{"formula": "ordered Na₀.₅Li₂.₅Sb", "sg": "P3m1", "xc": "revPBE", "hole conductivity effective mass (directional harmonic mean) [m_e]": 0.440}
{"formula": "CaP₂Zn₂", "sg": "P-3m1", "case": "uniaxial [0001] strain of -2%", "xc": "PBEsol", "average Poisson strain [%]": 0.377}
{"formula": "ordered CdTe₀.₅S₀.₅", "sg": "Cm", "xc": "GLLB-SC", "hole conductivity effective mass (directional harmonic mean) [m_e]": 0.354}
{"formula": "InGaP2", "sg": "P3m1", "case": "+1.2% uniaxial strain along [0001]", "xc": "LAK", "V/N [Å³ per atom]": 24.0}
{"formula": "Na3LiO2", "sg": "Pn-3m", "xc": "LDA", "remark": "doubtful: the cell and its end members may not have kept one structure", "ΔE_mix vs. Fm-3m Li₂O and Fm-3m Na₂O [meV atom⁻¹]": 85.31}
{"formula": "cubic BaF₂", "sg": "Fm-3m", "case": "uniaxial [001] strain of +1.2%", "xc": "PBEsol", "remark": "without LO-TO splitting", "highest Γ-point phonon frequency [cm⁻¹]": 248, "lab value": "unstrained BaF2 (fluorite, Fm-3m): highest zone-centre phonon 240.9 cm⁻¹ (single crystal, 300 K, Raman spectroscopy)"}
{"formula": "PdSiV", "sg": "P4/nmm", "xc": "MACE-MPA-0 (machine-learned potential)", "remark": "without LO-TO splitting", "highest Γ-point phonon frequency [cm⁻¹]": 403}
{"formula": "Al₂AsGaSb₂", "sg": "Cm", "xc": "PBEsol", "remark": "without LO-TO splitting", "highest Γ-point phonon frequency [cm⁻¹]": 340}